Computed values

Cd5S4Se (R3m) | MACE-MPA-0 (machine-learned potential) | average volume per atom 27.1 Å3/atom
CaZrNi4Ge4 (C2/m), +0.5% isotropic strain within the (100) plane | PET-OMat-S (machine-learned potential) | average volume per atom 15.8 Å3/atom
ZnSiN2 (P3m1), -1% [0001] uniaxial strain | PBEsol | average volume per atom 10.4 Å3/atom
MnVO4 (Cmmm), +2% isotropic strain within the (001) plane | PBE | average volume per atom 10.0 Å3/atom
Sr2CaMoO6 (Fm-3m) | PBE | average volume per atom 14.3 Å3/atom [expt.: Sr2CaMoO6 (P21/c): volume = 13.79 Å³/atom (diffraction)]
Ti2Nb3N5 (C2/m) | PET-MAD-S 1.6 (machine-learned potential) | average volume per atom 10.3 Å3/atom
CdPbO3 (R32) | PBE | average volume per atom 14.8 Å3/atom
zinc-blende GaSb (F-43m), +0.75% [110] uniaxial strain | LDA | average volume per atom 27.9 Å3/atom
WMoO6 (Pmm2), +1.5% isotropic strain within the (010) plane | PET-OMat-S (machine-learned potential) | average volume per atom 14.7 Å3/atom
CoFe (Cmmm) | PET-OMat-S (machine-learned potential) | average volume per atom 11.4 Å3/atom [expt.: CoFe (Pm-3m): volume = 11.66 Å³/atom (diffraction)]
R8 Si (R-3), -1% isotropic strain within the (0001) plane | PET-MAD-S 1.6 (machine-learned potential) | average volume per atom 17.9 Å3/atom [expt.: unstrained Si (Fd-3m): volume = 20.02 Å³/atom (diffraction)]
Zn2SSe (R3m), +2.25% [1-100] uniaxial strain | Stillinger-Weber (force field) | average volume per atom 21.6 Å3/atom
SnSi3C4 (P3m1) | PBE | average volume per atom 11.9 Å3/atom
InAl3N3As (P3m1) | optB88-vdW | average volume per atom 14.9 Å3/atom
Ba2ZrTiO6 (Fm-3m), +1% uniaxial strain along [110] | rigid-ion Morse (force field) | average volume per atom 13.8 Å3/atom
L12 FeNi3 (Pm-3m) | EAM (force field) | average volume per atom 10.4 Å3/atom [expt.: volume = 11.14 Å³/atom (diffraction)]
Ga2NSb (P3m1) | PBE | average volume per atom 18.9 Å3/atom
TiV2Au5 (Ibam) | PBE | average volume per atom 16.9 Å3/atom
γ-CuBr (F-43m) | GFN1-xTB (tight binding) | average volume per atom 24.5 Å3/atom [expt.: volume = 23.03 Å³/atom (diffraction)]
Pb2ZrHfO6 (Pmm2) | PBE | average volume per atom 14.8 Å3/atom
rock-salt VC (Fm-3m) | LDA | average volume per atom 8.5 Å3/atom [expt.: volume = 9.14 Å³/atom (diffraction)]
antifluorite Mg2Pb, pressurized to 3 GPa | PBEsol | average volume per atom 24.9 Å3/atom [expt.: Mg2Pb (Fm-3m) at ambient pressure: volume = 26.62 Å³/atom (diffraction)]
ZrSi4GeN8 (I-4) | PBE | average volume per atom 11.0 Å3/atom
K2NaMnF6 (I4/mmm), +2.4% isotropic strain within the (001) plane | PBE | average volume per atom 15.7 Å3/atom